Computed values

We ran DFT-PBEsol on La2Co2NiPt in Pmna, orthorhombic (periodic 2/2 multilayer) and found that its density is 9.311 g/cm³, its mean distance to the nearest neighbour is 2.539 Å, its lattice constant a is 4.028 Å, its lattice constant b is 16.17 Å, its lattice constant c is 7.110 Å and its mean distance from Ni to its 3 nearest neighbours is 2.393 Å.
We ran MACE-MPA-0 (machine-learned potential) on Hf2Zr2MnFe3 in P4mm, tetragonal (periodic 2/2 multilayer) and found that its volume is 15.8 Å³ per atom.
We ran PET-MAD-S 1.6 (machine-learned potential) on ordered Pt3Al0.5Ga0.5 in Fm-3m, cubic (periodic 1/1 multilayer) and found that its bulk modulus is 215 GPa.
We ran DFT-r2SCAN on BaLi2Ga in R-3m, rhombohedral and found that its energy of formation is -0.22 eV per atom.
We ran r2SCAN+D3(BJ) on 4H-SnSe2 and found that its hole mass (harmonic mean over directions) is 1.179 m_e.
We ran DFT (LDA) on A15 Mo3Si in Pm-3n, cubic (remark: doubtful: the k-mesh, or the interpolation on it, may be too coarse) and found that its density of states within about 0.4 eV of the Fermi level is 0.493 states/eV per atom.
When BaZnSbF in P4/nmm is calculated with DFT-PBEsol, the energy of formation is -1.79 eV per atom.
We ran DFT-HSE06 on SnO2 in P42/nmc, tetragonal (remark: doubtful: two programs disagree under PBEsol) and found that its theoretical band gap is 2.72 eV. Measurements on SnO2 (phase not stated) find a band gap of 3.6 eV (macroscopic bulk).
When AgIn in Pnma is calculated with HSE12s+SOC, the density of states within about 0.4 eV of the Fermi level is 0.284 states/eV per atom.
We ran DFT-r2SCAN on Sb3TeS in P2/m, monoclinic (periodic 1/1 multilayer) and found that its mean distance from Te to its 6 nearest neighbours is 3.223 Å and its mean distance from S to its 6 nearest neighbours is 3.213 Å.
When Na2RhSbSe4 in P21/m, monoclinic (periodic 2/2 multilayer) is calculated with M06-SX, the theoretical band gap is 1.04 eV.
We ran DFT-r2SCAN on Pd5Sn in Cmmm, orthorhombic and found that its volume is 15.7 Å³ per atom.
When a two-dimensional (2D) nanosheet of SrH2S2 (two monolayers stacked with a 180° twist, hydrogen above hydrogen) is calculated with DFT (LDA), the electron affinity is 1.87 eV.
When Cu3Ag3Al2 in P21/m, monoclinic (periodic 2/2 multilayer) is calculated with DFT-r2SCAN, the energy of formation is -0.05 eV per atom.
When MnCoZn2 in P4/mmm, tetragonal is calculated with DFT-r2SCAN, the net moment is 1.27 μB per atom.
We ran DFT-r2SCAN on Rh3Mg2In in P4/mmm, tetragonal and found that its lattice constant a is 3.138 Å, its lattice constant c is 9.343 Å, its density is 8.522 g/cm³, its mean distance to the nearest neighbour is 2.703 Å and its mean distance from Rh to its 8 nearest neighbours is 2.711 Å.
When wurtzite HgTe in P63mc is calculated with HSE12, the theoretical band gap is 0.26 eV. In the lab, HgTe (phase not stated) shows a band gap of 0.0 eV (zero-gap material).
When hexagonal YSi2 is calculated with mBEEF, the density of states within about 0.4 eV of the Fermi level is 0.512 states/eV per atom.
We ran MS0 on ordered In0.75Ga0.25Te0.25Se0.25S0.5 in Pm, monoclinic (periodic 3/3 multilayer) (remark: doubtful: it includes the strain energy of another functional's geometry) and found that its energy of formation is -0.42 eV per atom.
When TaWS4 in R3m, rhombohedral (periodic 2/2 multilayer) is calculated with HSE06+D3(BJ), the theoretical band gap is 0.00 eV.
When AgCu3Au3In in P-6m2, hexagonal (periodic 1/1 multilayer) is calculated with DFT-r2SCAN, the energy of formation is -0.01 eV per atom.
When Cs2PtH2 in I4/mmm, tetragonal is calculated with DFT-r2SCAN (remark: doubtful), the hole mass (harmonic mean over directions) is 1.278 m_e.
We ran DFT-r2SCAN on wolframite-type MnMoO4 (remark: not the ground state) and found that its volume is 11.3 Å³ per atom. In experiments on MnMoO4 (C2/m), the volume is 14.23 Å³/atom (diffraction).
When NaSrSb in F-43m, cubic is calculated with DFT-HSE06, the volume is 37.1 Å³ per atom.